Simulation summary

formula & space group & system & expt. & method & remark & result \\
\hline
delafossite LaCuO₂ & - & +3% equibiaxial strain in (112̄0), other strain components zero & - & r2SCAN & - & strain energy 24.86 meV per atom; mean in-plane stress σ_∥ (positive = tensile) 6.865 GPa \\
S & Pm-3m & at 1.5 GPa & S (orthorhombic, Fddd) at ambient pressure: bulk modulus = 7.7 GPa & PBEsol & - & incompressibility 104 GPa \\
UIrGa₅ & P4/mmm & +1% [100] uniaxial strain & unstrained UIrGa5 (HoCoGa5 type, P4/mmm): a = 4.317, c = 6.745 Å (diffraction) & r2SCAN & - & lattice parameter c 6.652 Å; mass density 10.36 g/cm³; mean nearest-neighbour (NN) spacing 2.656 Å; distance from uranium to the closest atom in its first coordination shell 2.927 Å; largest U–ligand distance in the first coordination shell 3.326 Å; mean ε_trans -0.189 % \\
Au₄Ge & I4̄2m & in the unit cell of Au₄Si & - & PBEsol & - & DOS within ~0.2 eV of E_F 0.128 states/eV per atom \\
Zn₄S₂SeTe & Ama2 & - & - & PET-OMAD-S (machine-learned potential) & - & E_f -0.64 eV atom⁻¹ \\
C₁₄H₃₀Cl₂N₄O₈ & P1 & at p = 1 GPa & C14H30Cl2N4O8 (P1) at ambient pressure: volume = 8.63 Å³/atom (293 K, diffraction) & rVV10 & - & mean atomic volume 7.9 Å³/atom \\
D0a MoNi₃ & - & -1.2% (010) biaxial strain & - & PET-OMat-S (machine-learned potential) & - & strain energy 4.379 meV per atom; mean in-plane stress σ_∥ (positive = tensile) -4.965 GPa \\
Sr₂Pd₃CuBi₄ & P4̄m2 & - & - & LDA & - & DOS within ~0.2 eV of E_F 0.445 states/eV per atom \\
CSe2 & P42/mnm & at 4 GPa, started as P42/mnm & - & HSE06 & - & calculated electronic band gap 1.82 eV \\
PdAu₂F₅ & C2/m & -1% [100] uniaxial strain & - & r2SCAN+D3(BJ) & doubtful & b 10.40 Å; distance from gold to the closest atom in its first coordination shell 2.073 Å; largest Au–ligand distance in the first coordination shell 2.073 Å \\
Al₄NP₂Sb & P3m1 & - & - & PET-OMat-S (machine-learned potential) & - & incompressibility 78 GPa \\
HgZn₄S₂Te₃ & Cm & -0.75% (001) biaxial strain & - & Stillinger-Weber (force field) & - & mean atomic volume 25.6 Å³/atom \\